Calculated properties

HSE06 gives Sr3AlO4F in I4/mcm a computed E_gap of 5.92 eV.
HSE06 predicts that N4PbSiZn2 in Pmn21 has a computed E_gap of 1.61 eV.
In the lab, GaSb (P63mc) shows a band gap of 0.84 eV (nanostructure, monochromated valence EELS onset). HSE06 predicts that 2H-GaSb has a computed E_gap of 0.71 eV.
Experimentally, Ag2S4SiZn (Pc) has a band gap of 3.28 eV (monoclinic, direct). HSE06 predicts that wurtz-kesterite Ag2S4SiZn has a computed E_gap of 3.00 eV.
r2SCANh gives AsCdInS in R3m a computed E_gap of 1.00 eV.
an optimally tuned hybrid with spin-orbit coupling gives MgP2Zn2 in P-3m1 a computed E_gap of 1.22 eV.
HSE06 gives Ca4Nb2O9 in P-3c1 a computed E_gap of 5.58 eV.
r2SCAN predicts that Al3Dy2Fe14 in R3m (remark: 4f levels left out) has a computed E_gap of 0.00 eV.
r2SCAN gives O12Sb6V in R-3 a computed E_gap of 0.00 eV.
HSE06 gives R-phase BiFeO3 a computed E_gap of 3.45 eV.
When CuIn5S8 (alloy, Fd-3m) is measured, the band gap is 1.28 eV (300 K, photoresponse edge of a surface barrier). HSEsol predicts that CuIn5S8 in F-43m has a computed E_gap of 1.18 eV.
HSE06 gives monoclinic MoO6Sm2 (remark: 4f levels left out) a computed E_gap of 3.67 eV.
HSE06 gives PbPdF4 in I4/mcm a computed E_gap of 3.03 eV.
an optimally tuned hybrid with spin-orbit coupling predicts that Sr2PbO4-type Cd2O4Sn has a computed E_gap of 2.38 eV.
HSE06 gives GeO8Ti3 in P-43m a computed E_gap of 3.89 eV.
DD-RSH-CAM with spin-orbit coupling predicts that BaO4Y2 in Pnma has a computed E_gap of 6.15 eV.
r2SCAN+rVV10 gives AsGaSi2 in I-42d a computed E_gap of 0.69 eV.
HSE06 gives Gd4S3Si in R-3m a computed E_gap of 0.00 eV.
HSE06 gives In7Ni3 in Im-3m a computed E_gap of 0.00 eV.
r2SCAN+U predicts that AsCoO6Pt in P-31c has a computed E_gap of 0.00 eV.
r2SCAN gives CoFe2Mn6 in Amm2 a computed E_gap of 0.00 eV.
G0W0 with spin-orbit coupling predicts that Rb3TeSe2 in P-62m has a computed E_gap of 2.21 eV.
Experiment gives EuGeLi2S4 (I-42m) a band gap of 2.54 eV (tetragonal). HSE06 gives EuGeLi2S4 in I-42m a computed E_gap of 2.13 eV.
r2SCANh predicts that Ca2Ge3O8 in C2/m has a computed E_gap of 4.89 eV.